Nd$_{2}$ScNO$_{3}$ (I4mm); DFT-HSE06; largest spin moment on one atom 2.843 μB
BeTl$_{2}$GeTe$_{4}$ (Fmm2); HSEsol; calculated band gap 0.19 eV
In$_{4}$Sb$_{3}$Se (Pmm2); PET-OMat-S (machine-learned potential); lowest optical phonon at the zone centre (negative if imaginary) 11.27 cm⁻¹
intermetallic TiCo$_{7}$ (P$\bar{6}$m2), biaxial ε$_{∥}$ = -1.5%, (0001) plane; SevenNet-0 (machine-learned potential); energy relative to the unstrained cell 5.732 meV/atom; mean in-plane stress, positive in tension -5.709 GPa
intermetallic VPb (P2$_{1}$3); DFT-r2SCAN; density of states within about 0.2 eV of the Fermi level 0.740 states/eV per atom
zirconium tin tantalum nitride Zr$_{3}$Sn$_{3}$Ta$_{2}$N$_{2}$ (Fmmm); PET-OMAD-S (machine-learned potential); bulk modulus 137 GPa
lead tin selenide Pb$_{3}$SnSe$_{4}$ (C2/m); MS0; volume 28.6 Å³/atom
intermetallic AuZn$_{5}$ (F$\bar{4}$3m); OFR2; reflectance at 589 nm 77.03 %; refractive index at 589 nm 3.020; refractive index at 193 nm 0.641; extinction coefficient at 193 nm 1.834
K2TaNbO6 (Cm), +2% uniaxial strain along [001]; DFT-r2SCAN; lattice constant a 5.635 Å; lattice constant b 5.632 Å; lattice constant c 8.157 Å; density 5.748 g/cm³; mean distance to the nearest neighbour 2.086 Å; shortest distance from O to its first shell of neighbours 1.877 Å
intermetallic Ni$_{2}$In$_{3}$Bi (Fmm2); DFT-r2SCAN (remark: without LO-TO splitting); highest zone-center phonon 180 cm-1
La4GeZrO10 (Amm2); DFT-r2SCAN; density 5.401 g/cm³; mean distance to the nearest neighbour 2.098 Å; lattice constant a 10.90 Å; lattice constant b 4.178 Å; lattice constant c 11.88 Å; mean distance from the Ge site to its 6 nearest neighbours 1.988 Å
ZrNiGe4 (P4/mmm); DFT-PBEsol; volume 17.4 Å³/atom
ZrTeFI (R3m); rVV10; elastic constant C13 13.71 GPa; elastic constant C33 40.45 GPa; elastic constant C44 8.88 GPa; Poisson's ratio (Hill average) 0.311
tin telluride Sn$_{3}$Te$_{4}$ (P2$_{1}$/c); rVV10; density of states within about 0.4 eV of the Fermi level 0.563 states/eV per atom; shear modulus (Hill average) 13.23 GPa; Young's modulus (Hill average) 34.75 GPa; Poisson's ratio (Hill average) 0.314
CS$_{2}$ (Pnma); r2SCAN+D3(BJ); volume 26.0 Å³/atom
rubidium lead chloride RbPbCl$_{3}$ (R$\bar{3}$); DFT-r2SCAN; volume 36.5 Å³/atom
Ru4Rh (I4/m); DFT-PBEsol; density of states within about 0.2 eV of the Fermi level 0.976 states/eV per atom
Cr6GaGe (Pm-3), -1.2% biaxial strain in the (001) plane; DFT-r2SCAN; calculated band gap 0.00 eV
orthorhombic C6H18AlCl3N2 (Pnma), ε_[100] = +2%, uniaxial; HSE06+D3; electron effective mass 1.14 m_e
ReSSe (Cm); DFT (LDA); calculated band gap 0.00 eV [experiment: ReSSe (alloy, P-1): optical gap 1.39 eV (exciton peak in optical absorption)]
MgScNO (Pbcm), at 1.5 GPa; DFT-HSE06; electron effective mass 0.63 m_e
HfMoS$_{2}$Te$_{2}$ (P$\bar{6}$m2); DFT-HSE06 (remark: doubtful: it includes the strain energy of another functional's geometry); formation energy -0.63 eV/atom
magnesium cadmium zinc sulfide MgCd$_{3}$Zn$_{2}$S$_{6}$ (P3m1); DFT-PBEsol; electron effective mass 0.16 m_e
GeSi4C5 (P3m1); DFT-r2SCAN; bulk modulus 220 GPa